DFT results

Formula	Symmetry	Case	experimental value	Functional	Remark	Result
C10H12P2O4	P-1	at 2 GPa	-	rVV10	-	volume per atom 9 A^3/atom
RePd5	Cmmm	-2.4% biaxial strain in the (001) plane	-	DFT-r2SCAN	-	volume per atom 14 A^3/atom
Fe2Rh8Zn2SnPb3	I4/mmm	+0.8% uniaxial strain along [001]	-	DFT-HSE06	doubtful: the run may have ended in a false, metastable or unconverged electronic or spin state	magnetization M 0.5 μ_B/atom
Ca2PtCuAl4	Amm2	-	-	DFT-r2SCAN	-	lowest zone-center optical phonon frequency (negative if imaginary) 106.4 cm-1
Cs2NaSbO4	I-4	at 2 GPa	-	revM11	-	calculated VBM–CBM gap 9.9 eV
UNi2B2C	I4/mmm	+2.25% uniaxial strain along [110]	-	DFT (LDA)	-	near-Fermi-level density of states (DOS, window half-width ≈ 0.4 eV) 1.095 states/eV per atom; maximum local spin moment 0.871 μ_B
HgBeS2	R3m	-	-	DFT-PBEsol	without LO-TO splitting	highest-frequency Γ mode without LO–TO splitting 588 cm-1
Zr3Ni4Si3Ge	Imm2	-2% biaxial strain in the (001) plane	-	v2-sregTM	-	near-Fermi-level density of states (DOS, window half-width ≈ 0.4 eV) 0.400 states/eV per atom
BeZn5S4Te2	P3m1	-	-	TASK	-	orientationally averaged effective hole mass (harmonic average) 0.350 mₑ
Ti2Pt3	Immm	-	-	DFT (LDA)	doubtful: it includes the strain energy of another functional's geometry	formation energy -0.9 eV per atom
HfPt2Se6	C2/m	on the lattice of TiPt2Se6	-	r²SCAN+D3(BJ)	-	average nearest-neighbor distance ⟨d_NN⟩ 2.529 Å; ⟨d⟩ from the Hf site to its 6 NNs 2.635 Å
Ta2NbWCo8	P-4m2	-	-	DFT-HSE06	-	calculated VBM–CBM gap 0.0 eV
Cr3Si-type Mo3Si	-	-3% biaxial strain in the (001) plane	unstrained Mo3Si (Pm-3n): volume = 14.61 Å³/atom (diffraction)	DFT-PBEsol	-	volume per atom 14 A^3/atom
In3GaP4	R-3m	at 3 GPa	-	TASK	doubtful	near-Fermi-level density of states (DOS, window half-width ≈ 0.2 eV) 0.416 states/eV per atom
C5H3ClN2O2	P1	at 8 GPa	-	CAM-B3LYP	-	calculated VBM–CBM gap 6.1 eV
GaAl5P6	P31m	+1% uniaxial strain along [11-20], other dimensions held	-	HSE06@PBE	-	calculated VBM–CBM gap 2.4 eV
Rh3Co5	Pmm2	-	-	DFT-PBEsol	-	formation energy 0.1 eV per atom
TaRuCo	P63/mmc	-	-	DFT-r2SCAN	-	formation energy -0.2 eV per atom
CaTl2Se2O8	R-3m	-	-	DFT-r2SCAN	-	CBM effective mass 0.73 mₑ
K2NaNF6	Fm-3m	-	-	RPA@r²SCAN	-	formation energy -1.6 eV per atom
PbSrSc4O8	P-31m	-	-	DFT (LDA)	-	CBM effective mass 1.72 mₑ
ErAgTe2	P-421m	at 4 GPa	-	DFT-PBEsol	doubtful	lattice parameter c 4.563 Å
rock-salt CaO	Fm-3m	-	shear modulus = 81 GPa, Young's modulus = 200 GPa (ceramic), Poisson's ratio = 0.22 (polycrystal, 273 K)	rev-vdW-DF2	-	polycrystalline shear modulus in the Voigt-Reuss-Hill approximation 79.69 GPa; Hill Young's modulus E_H 193.5 GPa; ν_VRH 0.214
WSi	P213	+3% uniaxial strain along [111]	-	PET-MAD-S 1.6 (machine-learned potential)	-	volume per atom 14 A^3/atom
HfPd	P4/nmm	-	-	DFT-PBEsol	-	near-Fermi-level density of states (DOS, window half-width ≈ 0.2 eV) 0.828 states/eV per atom; ⟨v_F⟩ 2.755 10⁵ m/s
Sc3Ti5N8	R-3m	+2% uniaxial strain along [1-100]	-	DFT-r2SCAN	-	near-Fermi-level density of states (DOS, window half-width ≈ 0.4 eV) 0.358 states/eV per atom; strain-induced change in total energy 5.341 meV/atom; uniaxial tensile stress (negative in compression) 8.597 GPa
RuO4	C2/c	+0.75% uniaxial strain along [100]	-	r²SCAN+D3(BJ)	-	photon energy at which the absorption coefficient reaches 10 μm⁻¹ 2.809 eV; 589 nm reflectivity 23.09 %; n at 589 nm 2.850; absorption index k at 589 nm 0.000; n at 193 nm 1.762; absorption index k at 193 nm 1.461
AgPd2Zn	Fm-3m	started as I4/mmm	-	DFT-r2SCAN	-	volume per atom 15 A^3/atom
Mg2SnSiN4	Aem2	-	-	PBEsol+D3(BJ)	doubtful: it includes the strain energy of another functional's geometry	energy per atom referenced to the I-42m atomic arrangement 18.06 meV/atom
Al2O3	P63/mmc	-	Al2O3 (R-3c): shear modulus = 159 GPa (ceramic, 99.9% pure, sintered, sonic); Al2O3 (phase not stated): Young's modulus = 400 GPa (bulk value)	DFT-r2SCAN	-	polycrystalline shear modulus in the Voigt-Reuss-Hill approximation 120.6 GPa; Hill Young's modulus E_H 309.5 GPa; C11 401.8 GPa; C12 245.2 GPa; C13 109.7 GPa
Cd5OTe4	I-4m2	at 2 GPa	-	PET-OMat-S (machine-learned potential)	-	volume per atom 30 A^3/atom
Y6FeBi2	P-62m	on the lattice of Y6FeSb2	-	DFT (LDA)	-	magnetization M 0.0 μ_B/atom